Simulation summary

strontium tin carbide (Sr2SnC3) (space group Pbam) | r²SCAN+rVV10 (remark: the magnetic order is undecided) | largest local moment: 0.05 μ_B | magnetic polarization J: 0.02 T | absolute DOS spin polarization at EF: 30 %
HLi3O5W (space group P6_3mc) | DFT-r2SCAN | net magnetic moment μ: 0.0 Bohr magnetons per atom
AgGeSb2 (space group P63/mmc) | r²SCAN+rVV10 | net magnetic moment μ: 0.0 Bohr magnetons per atom
BaGa2GeSe6 (BGGSe) (space group P3_2), treated as non-magnetic | DFT-r2SCAN | volume: 27 Å³/atom
MnFe5 intermetallic (space group F-43m) | DFT-r2SCAN | volume: 12 Å³/atom
barium technetium oxide (Ba6Tc5O18) (space group R-3m), double counting: following, bands: r2scan, kelvin: 600 | r²SCAN+DMFT at 600 K, paramagnetic | PM-state E_gap (DMFT): 0.0 eV | largest equal-time local moment ⟨m_z²⟩^(1/2) from dynamical mean-field theory (DMFT): 2.42 μ_B
Co5NiPt2 (space group P4/mmm) | DFT-r2SCAN | largest local moment: 2.11 μ_B | magnetic polarization J: 1.37 T | absolute DOS spin polarization at EF: 69 % | magnetic energy difference ΔE = E_other − EFM (lowest-energy other order): 50 meV per magnetic atom
Sr2FeH6 (space group Fm-3m) | DFT-r2SCAN | computed bandgap energy: 1.9 eV
MnBe6Al2 intermetallic (space group Imm2) | DFT-r2SCAN | net magnetic moment μ: 0.0 Bohr magnetons per atom
As2MgSi7 (space group I-4m2) | r²SCAN+rVV10 | B0: 84 GPa
nickel iron fluoride (Ni2FeF7) (space group P2_12_12) | r²SCAN+U | computed bandgap energy: 3.0 eV
ScRu3Ge (space group Fm-3m) | DFT-r2SCAN | ρ: 9.10 g/cm^3 | E_compound − E_competing phases: 183 meV per atom | E_coh per atom: 5.69 eV/atom | DOS(EF): 0.43 per eV per atom
chromium silicide (Cr2Si) (space group Pmmn), treated as non-magnetic | DFT-r2SCAN | enthalpy of formation: -0.1 eV/atom
TiIrSiO6 (space group P42nm) | r²SCAN+U | B0: 276 GPa
γ-cesium lead triiodide (space group Pnma) | r²SCAN+rVV10 | computed Eg^dir: 2.06 eV
ScAuSi (space group F-43m) | r²SCANh | volume: 19 Å³/atom; vs observed: ScAuSi (P-6m2): volume = 17.42 Å³/atom (diffraction)